DFT (LDA) run on InGaPAs [#6], (100) biaxial strain, ε = +1.2% finished: volume = 23.6 Å³/atom
DFT (PBEsol) run on SnSi4Ge5 [#160], -0.8% uniaxial deformation along [0001] finished: volume = 22.5 Å³/atom
EAM (force field) run on WCu [R-3m], -0.75% biaxial strain in the (0001) plane finished: volume = 15.0 Å³/atom
DFT (PBE) run on InGa3O6 [R-3], R-3 order with 12% unlike pairs finished: volume = 10.8 Å³/atom
MACE-MPA-0+D3(BJ) (machine-learned potential) run on Ga3Sc2AlPN5 [#143] finished: volume = 13.1 Å³/atom
PBE+U run on CaTb3Mn4O12 [Pm] finished: volume = 11.5 Å³/atom
SevenNet-l3i5 (machine-learned potential) run on Ge13Si [#160], (10-10) biaxial strain, ε = -1.5% finished: volume = 23.1 Å³/atom
SevenNet-l3i5 (machine-learned potential) run on calcium zinc fluoride CaZnF4 [#65] finished: volume = 14.2 Å³/atom [experiment: CaZnF4 (I41/a): volume = 13.00 Å³/atom (diffraction)]